DFT results

- titanium vanadium oxide (Ti$_2$VO$_5$) [C2/c, monoclinic], transition: Néel: HSE06 fit to orders Curie-Weiss temperature by the fit to orders in HSE06 -26 K
- Ca2Mn3O8 [C2/m], transition: either: HSE06 fit to orders Curie-Weiss temperature by the fit to orders in HSE06 -9 K; vs observed: Curie-Weiss temperature -150.5 K (by magnetic susceptibility, on a polycrystal)